First-principles data

Task: estimate the r2SCAN+rVV10 result for Cd₂PbSiAs₄ [I4̄].
Answer: hole effective mass in the ab plane 0.59 mₑ and hole mass parallel to the c-axis 0.44 mₑ

Task: estimate the r²SCAN result for HfIr2Au [P4/mmm].
Answer: L* (CIELAB colour) 77, CIE a* 3, b* value -5 and C* value in CIELAB color space 6

Task: estimate the r²SCAN result for Mg₃InGa₁₂ [P4/mmm].
Answer: Ga 4p electron count per atom (filled states) 2.1 and occupied Ga 4p band center relative to the Fermi level -3.97 eV

Q: What does r²SCAN give for Ag3InGa3 [P63/mmc]?
A: The resistivity–mean free path product along the worst axis is 13.2 ×10⁻¹⁶ Ω m².

Q: What does r²SCAN give for Mo₃Rh₃Pd₂ [Immm]?
A: The main component Vzz of the EFG tensor at Pd is -1.80 ×10²¹ V/m², the asymmetry parameter η of the Pd EFG tensor is 0.96, the magnitude of the Pd quadrupole coupling constant is 28.8 MHz and the highest nuclear quadrupole resonance frequency of palladium is 7.65 MHz.

Q: What does r2SCAN+rVV10 give for CuAmBr₆ [C2/m]?
A: The formation energy is -0.98 eV atom⁻¹.

Task: estimate the r²SCAN result for Ti2Pd3Ag [P4mm].
Answer: mean interband ε″ (800–2500 nm) 20

Task: estimate the r²SCAN result for Y₂Ni₄GaSi₃ [P4̄m2].
Answer: formation energy -0.82 eV atom⁻¹

Task: estimate the r2SCAN+rVV10 result for AgBiTeSe [P6₃mc].
Answer: mean net atomic charge of Ag from Bader analysis 0.22 e, mean net atomic charge of Bi from Bader analysis 1.01 e, mean net atomic charge of Te from Bader analysis -0.51 e and mean net atomic charge of Se from Bader analysis -0.72 e

Q: What does r²SCAN give for Y₄PdBi [P2₁/m]?
A: The main component Vzz of the EFG tensor at Pd is 15.9 ×10²¹ V/m², the asymmetry parameter η of the Pd EFG tensor is 0.78, the magnitude of the Pd quadrupole coupling constant is 253 MHz, the highest nuclear quadrupole resonance frequency of palladium is 69.4 MHz, the main component Vzz of the EFG tensor at Bi is -20.5 ×10²¹ V/m² and the asymmetry parameter η of the Bi EFG tensor is 0.01.

Task: estimate the r²SCAN result for Sc₄TaRh₅ [P4/mmm].
Answer: cell volume per atom 16.5 Å3/atom

Task: estimate the r2SCAN+U result for FrNiFeF₆ [Imma].
Answer: magnetization M 0.33 Bohr magnetons per atom

Q: What does r²SCAN give for BaCa₂LaIn₄ [R3̄m]?
A: The cell volume per atom is 31.6 Å3/atom.

Task: estimate the r²SCAN result for Y₂TeO₆ [P2₁/c].
Answer: hole eff. mass (19° from [101]) 4.5 mₑ, hole effective mass along the b axis 5.2 mₑ and hole eff. mass (14° from [101̄]) 19 mₑ

Task: estimate the r²SCAN result for Cs₃Rb₂PuF₉ [P3̄m1].
Answer: saturation magnetization 0.12 T

Task: estimate the r2SCAN+U result for VO₂ (vanadium dioxide) [C2/m].
Answer: first-order pressure coefficient of the electronic gap -10.8 meV/GPa, calculated band gap volume deformation potential 1.36 eV, calculated derivative of the smallest direct gap with respect to ln V 1.36 eV, volume dependence of the magnetic moment, ∂ln m/∂ln V 0.45 and inverse volume compressibility 126 GPa
Measurements on VO2 (monoclinic M1, P21/c) find a bulk modulus of 213 GPa (300 K, high-pressure powder XRD).